Simulation summary

Task: estimate the MACE-MPA-0 (machine-learned potential) result for ordered Ge$_{0.125}$Si$_{0.875}$C (space group R3m, No. 160).
Answer: isotropic shear modulus μ (Hill approximation) 152.5 GPa, polycrystalline Young's modulus (Hill) 368.2 GPa, c$_{11}$ 435.4 GPa, c$_{12}$ 133.8 GPa, c$_{13}$ 61.12 GPa and c$_{33}$ 503.3 GPa

Q: What does LDA give for GeC (space group P63/mmc) (at 2 GPa)?
A: The softest optical mode frequency at q = 0 (negative if unstable) is 29.35 cm^-1.

Q: What does PET-OMat-S (machine-learned potential) give for rhombohedral As?
A: The isotropic shear modulus μ (Hill approximation) is 30.16 GPa, the polycrystalline Young's modulus (Hill) is 74.57 GPa, the c$_{11}$ is 107.1 GPa, the c$_{12}$ is 37.14 GPa, the c$_{13}$ is 30.85 GPa and the c$_{33}$ is 48.28 GPa.
In the lab, it shows a Young's modulus of 75.8 GPa, a C11 of 123.6 GPa (α-As), a C12 of 30.3 GPa (single crystal, ultrasonic pulse echo), a C13 of 64.3 GPa (trigonal, single crystal, 298 K) and a C33 of 59.11 GPa (295 K, quoted from Pace et al.).

Q: What does SCAN give for TiCu (space group R-3m, No. 166) (remark: doubtful: it includes the strain energy of another functional's geometry)?
A: The heat of formation is 0.1 eV atom⁻¹.
In experiments on TiCu (P4/nmm), the formation enthalpy is -22.2 kJ/mol (powder, calorimetry).

Q: What does PBEsol give for PdAu2In3 (space group R3m) (at 4 GPa)?
A: The DOS near E$_{F}$ (about ±0.2 eV) is 0.400 states/eV per atom.

Q: What does PBE give for NiCu$_{2}$ (space group I4/mmm, No. 139)?
A: The cell volume per atom is 12 Å³ per atom.

Task: estimate the PET-OMAD-S (machine-learned potential) result for La$_{2}$WS$_{6}$ (space group R-3, No. 148) (4.5 GPa).
Answer: cell volume per atom 20 Å³ per atom

Q: What does PBE give for Ag$_{2}$As$_{2}$SnS$_{6}$ (space group P-3, No. 147)?
A: The cell volume per atom is 24 Å³ per atom.

Q: What does PBEsol give for VRh$_{2}$Sn (space group I4/mmm, No. 139) (under biaxial strain of -0.5% in the (001) plane)?
A: The cell volume per atom is 15 Å³ per atom.
As measured, unstrained VRh2Sn (I4/mmm) has a volume of 15.04 Å³/atom (diffraction).

Q: What does PBE give for FeB-type HfSi (space group Pnma) (remark: doubtful: it includes the strain energy of another functional's geometry)?
A: The heat of formation is -0.8 eV atom⁻¹.
Measurements on it find a formation enthalpy of -34 kcal/mol (298 K, listed as formation energy).

Q: What does PET-OMAD-S (machine-learned potential) give for CoCuSi$_{4}$ (space group R-3m, No. 166) (2 GPa)?
A: The cell volume per atom is 13 Å³ per atom.

Q: What does PBE give for Nb3AsP2 (space group Cm) (Cm order with 50% unlike pairs)?
A: The cell volume per atom is 17 Å³ per atom.